MnV3NbTa (R3m, #160) by MACE-MPA-0 (machine-learned potential) → mean atomic volume 15 A^3/atom
MoY2N2O2 (P-6m2, #187), pressurized to 2.5 GPa by PBE → mean atomic volume 14 A^3/atom
B8 BaO, under biaxial strain of +1% in the (0001) plane by rigid-ion Morse (force field) → mean atomic volume 21 A^3/atom
SnSTe (P3m1, #156), uniaxially strained by +3% along [0001] by r2SCAN+D3(BJ) → mean atomic volume 28 A^3/atom
Sn2Au3Pd3 (Pmm2, #25) by r²SCAN → mean atomic volume 17 A^3/atom
NbFeCo3Cu3 (P-4m2) by PET-OMat-S (machine-learned potential) → mean atomic volume 12 A^3/atom
BaPbZr2O6 (I4mm), +0.5% uniaxial strain along [100] by MACE-MPA-0 (machine-learned potential) → mean atomic volume 15 A^3/atom
HfSi3O8 (Cmmm, #65) by rSCAN → mean atomic volume 9 A^3/atom
ordered In0.5Al0.5SbN2 (P3m1, #156) by MACE-MPA-0 (machine-learned potential) → mean atomic volume 17 A^3/atom
ordered In0.5Ga0.5P (P3m1, #156) by GFN1-xTB (tight binding) → mean atomic volume 24 A^3/atom
HgAgO (F-43m) by RPBE → mean atomic volume 18 A^3/atom
Ni3Pd2Co (C2, #5), uniaxially strained by -2% along [001] by PBEsol → mean atomic volume 12 A^3/atom
Sn2Si4CGe5 (Cm, #8), pressurized to 2 GPa by PBE → mean atomic volume 21 A^3/atom
wurtzite HgS, uniaxially strained by -1.2% along [11-20] by PBE → mean atomic volume 27 A^3/atom; vs lab value: unstrained HgS (F-43m): volume = 25.05 Å³/atom (diffraction)
zinc-blende InAs (F-43m), +1% biaxial strain in the (001) plane by PET-OMat-S (machine-learned potential) → mean atomic volume 30 A^3/atom; vs lab value: unstrained InAs (F-43m): volume = 27.79 Å³/atom (diffraction)
TaYO4 (P-4m2, #115) by PBE+U → mean atomic volume 12 A^3/atom; vs lab value: TaYO4 (P2/c): volume = 12.22 Å³/atom (diffraction)
Ag2GaAlS4 (Aem2) by PBE → mean atomic volume 22 A^3/atom
Fe3NdCa2O7 (Pmm2, #25) by PBE+U → mean atomic volume 14 A^3/atom
KLaZr2O6 (Fm-3m) by r²SCAN → mean atomic volume 14 A^3/atom
B20 RuSi by PBE → mean atomic volume 13 A^3/atom
ordered AgIn0.5Ga0.5Te2 (Fmm2, #42) by PBE → mean atomic volume 33 A^3/atom
RbKCl2 (P4/mmm), -2.4% uniaxial strain along [001] by PBE+SOC → mean atomic volume 29 A^3/atom
ordered Ge0.75Si0.25O2 (Cmmm, #65), under biaxial strain of +1% in the (001) plane by PET-OMAD-S (machine-learned potential) → mean atomic volume 9 A^3/atom
LaGa6 (P4/nbm) by PBEsol → mean atomic volume 20 A^3/atom